Computed values

Formula, Space group, Case, Theory, Remark, Result, expt.
C40 TaSi2, P6222, "(0001) surface, 6.6 Å film", DFT-LDA, -, density of states N(E) averaged over approximately E_F ± 0.2 eV 0.857 states/eV per atom, -
Co₄PdNiS₈, #216, -, PET-OMat-S (machine-learned potential), -, E_f -0.43 eV per atom, -
α-quartz GeO₂(0001), #152, film thickness 9.5 Å, DFT (PBEsol), -, EA 4.75 eV, -
rock-salt SnSe, Fm-3m, "(110) surface, 10.6 Å film", HSE06 hybrid DFT, -, computed energy gap 0.00 eV, "bulk SnSe (orthorhombic, Pnma): band gap 0.9 eV"
LiBi, P4/mmm, "(110) surface, 14.2 Å film", r2SCAN meta-GGA, doubtful, γ_surf 0.41 J/m2, -
ZrHfSiN₄, #24, -, AM05, -, directionally averaged hole effective mass (harmonic mean) 0.992 m0, -
ZrO2, P42/nmc, "(100) surface, 9.0 Å film", RPBE, doubtful: it includes the strain energy of another functional's geometry, γ_surf 1.31 J/m2, "ZrO2 (tetragonal, P42/nmc): mean surface energy 0.9 J/m² (nanostructure, surface enthalpy, nanocrystalline samples, area from XRD crystallite size, oxide melt solution calorimetry)"
WRbN₂F, #123, "neutral rubidium vacancy defect, periodic cell with 30 atoms", DFT (PBE), -, average displacement of first-nearest-neighbor atoms away from the defect site -0.011 Å; largest host-atom relaxation distance 0.069 Å, -
hexagonal GdH₃O₃, -, -, DFT (PBE), -, magnetic moment 1.00 μB per atom, "saturation moment per atom 0.9986 μB (powder, in a saturating field, 2 K, SQUID magnetisation)"
AlScBi₂O₆, #87, -, SevenNet-0 (machine-learned potential), -, E_f -2.19 eV per atom, -
VTiO₄(100), #119, film thickness 5.6 Å, DFT (PBE), -, magnetic moment 0.13 μB per atom, -
rhombohedral Al₄C₃, #166, "mercury substitutional on aluminum (site 1 of 2), 1 in every 16 substituted", DFT (PBEsol), -, substitutional energy 5.15 eV, -
AlB₂N₃(112̄0), #156, film thickness 4.1 Å, DFT (PBEsol), -, ionization potential (IP) 5.11 eV, -
2H-WSSe, P63mc, "sheet, 1 layer", r2SCAN+rVV10, doubtful: it includes the strain energy of another functional's geometry, E_f -0.71 eV per atom, -
B20 RhGe, #198, -, DFT (PBE), doubtful, density of states N(E) averaged over approximately E_F ± 0.2 eV 0.212 states/eV per atom, -
red HgI₂, -, -, r2SCAN+D3(BJ), -, lattice parameter along the a axis 4.421 Å; unit-cell parameter c 12.56 Å; density 6.144 g/cc; average nearest-neighbour interatomic distance 2.828 Å; mean interlayer spacing ⟨d⟩ 6.283 Å, "a = 4.361, c = 12.45 Å (diffraction), density 6.4 g/cm³ (α, tetragonal)"
SnC, #160, "neutral tin vacancy defect (site 4 of 4), periodic cell with 32 atoms", r2SCAN meta-GGA, -, density of states N(E) averaged over approximately E_F ± 0.4 eV 0.214 states/eV per atom, -
HAlO₂(001), #205, film thickness 11.9 Å, HSE06@PBE, -, computed energy gap 6.03 eV, -
Si₂CGe(112̄0), #160, film thickness 10.0 Å, vdW-DF-cx, doubtful, density of states N(E) averaged over approximately E_F ± 0.2 eV 0.331 states/eV per atom, -
Co₃PdSi₈, #65, -, DFT-LDA, -, E_f -0.55 eV per atom, -
wurtzite InAs, P63mc, -, HSE03, -, computed lowest direct band-gap energy E_dir 0.347 eV, "InAs (wurtzite, P63mc): band gap 0.44 eV (nanostructure, 300 K, polarized photocurrent spectroscopy)"
tetragonal ZrOS, P4/nmm, -, DFT (PBE), -, volume per atom 13.9 A^3/atom, ZrOS (P213): volume 15.40 Å³/atom (diffraction)
beta-Si₃N₄(0001), -, film thickness 5.9 Å, DFT (PBEsol), -, computed energy gap 2.26 eV, bulk Si3N4 (amorphous): band gap 5.0 eV (298 K)
Pt₄Ni₂Si₃, #38, -, DFT (PBEsol), -, density of states N(E) averaged over approximately E_F ± 0.4 eV 0.290 states/eV per atom, -